HSE06+D3 run on Cd4(NO3)F7 in Pcca, #54 finished: net magnetization = 0.00 μB/atom
r²SCAN run on Ta4ReN3 in P-6m2 finished: net magnetization = 0.00 μB/atom
r²SCAN run on Ba3V4O13 (barium vanadium oxide) in C2/c, #15, (20-1)-oriented surface finished: γ_surf = 0.48 J m⁻²
r2SCAN+rVV10 run on BaSiP2 in I-42d, #122 finished: net magnetization = 0.00 μB/atom
r²SCAN run on Cu2CdSiS4 in Pc finished: volume per atom = 19.2 Å³/atom [lab value: Cu2CdSiS4 (Pmn21): volume = 19.24 Å³/atom (diffraction)]
r²SCAN run on Hf2Te in C2/m finished: formation enthalpy = -0.56 eV/atom
r²SCAN run on Ni21In14Sn5Sb2 (nickel indium tin antimonide) in P6/mmm, #191 finished: density = 8.56 g/cc, ΔE vs. competing phases = 40 meV atom⁻¹, energy of cohesion = 3.84 eV/atom, DOS(E_F) = 0.57 per eV per atom
r²SCAN run on intermetallic MgFe2Ir4Al(001) slab in P4/mmm, #123 finished: γ_surf = 2.60 J m⁻²